Computed values

FeCoSn2 [P6/mmm], +3.6% biaxial strain in the (0001) plane, other dimensions held | GGA-PBEsol | magnetic moment: 0.48 μB/atom
orthorhombic tantalum vanadium oxide TaV3O8 [Amm2, #38], +1% [010] uniaxial strain | HSEsol | magnetic moment: 0.33 μB/atom
orthorhombic Fe-Pd-Pt-Ni compound Fe2PdPt3Ni2 [Pmmm, #47] | GGA-PBEsol | magnetic moment: 1.17 μB/atom
orthorhombic Fe-Pt-Ni compound Fe2PtNi9 [Cmmm, #65], -0.8% [100] uniaxial strain | GGA-PBEsol | magnetic moment: 0.94 μB/atom
rhombohedral aluminum vanadium phosphide Al3V3P8 [R3, #146] | GGA-PBE | magnetic moment: 0.57 μB/atom
ScMn4B3O10 [Cm] | PBE+U | magnetic moment: 0.00 μB/atom
tetragonal Ru-Co-Ir compound RuCoIr [I4mm, #107] | GGA-PBEsol (remark: doubtful) | magnetic moment: 0.29 μB/atom
LiFeF4 [I41/amd], at 2.5 GPa | GGA-PBE (remark: not the ground state) | magnetic moment: 0.83 μB/atom
Gd5CoTl3 [P63/mcm] | PBE+U | magnetic moment: 4.14 μB/atom
orthorhombic barium lanthanum chromium oxide Ba2La2Cr4O11 [Cmmm, #65] | r²SCAN | magnetic moment: 0.00 μB/atom
Fe3Co [P4/mmm] | vdW-DF-C09 | magnetic moment: 2.25 μB/atom [experiment: Fe0.75Co0.25 (alloy, Im-3m): saturation moment per atom 2.45 μB (magnetization)]
tetragonal bismuth vanadium oxide BiVO4 [P-4m2, #115], with the lattice vectors of BiNbO4 | GGA-PBE | magnetic moment: 0.02 μB/atom
monoclinic V2PAsS6 [Cm, #8] | LDA | magnetic moment: 0.40 μB/atom
rhodochrosite (MnCO3) [R-3c, #167] | PBE0 (remark: not the ground state) | magnetic moment: 1.00 μB/atom
orthorhombic iron copper bismuth antimonide Fe2Cu9Bi2Sb [Amm2, #38] | GGA-PBE | magnetic moment: 0.00 μB/atom
monoclinic lithium cobalt fluoride LiCoF4 [P21/c, #14], FM | r²SCAN | magnetic moment: 0.67 μB/atom
trigonal silver lead titanium oxide Ag2PbTiO4 [P-3m1, #164], at p = 4 GPa | GGA-PBEsol | magnetic moment: 0.09 μB/atom
cubic Ti-Co-Al compound TiCoAl2 [Fm-3m, #225] | r²SCAN | magnetic moment: 0.41 μB/atom
orthorhombic bismuth aluminum iron oxide Bi2AlFeO6 [Amm2, #38] | WC | magnetic moment: 0.50 μB/atom
tetragonal Mo-Fe-Al compound MoFe2Al [I4/mmm, #139], (001) biaxial strain, ε = +0.75% | LDA | magnetic moment: 0.00 μB/atom
tetragonal Mn-Co-Pt-Ni compound MnCoPt3Ni3 [P-4m2, #115] | GGA-PBE | magnetic moment: 1.13 μB/atom
rhombohedral Ni-Fe compound NiFe [R-3m, #166] | r²SCAN | magnetic moment: 1.71 μB/atom [experiment: NiFe (alloy, Fm-3m): saturation moment per atom 1.64 μB (magnetic induction)]
rhombohedral ordered FeGe0.25Si0.75 [R3, #146], (0001) biaxial strain, ε = +3% | AM05 | magnetic moment: 0.43 μB/atom
trigonal Ru-Cu compound Ru3Cu2 [P-3m1, #164] | LDA (VWN) | magnetic moment: 0.00 μB/atom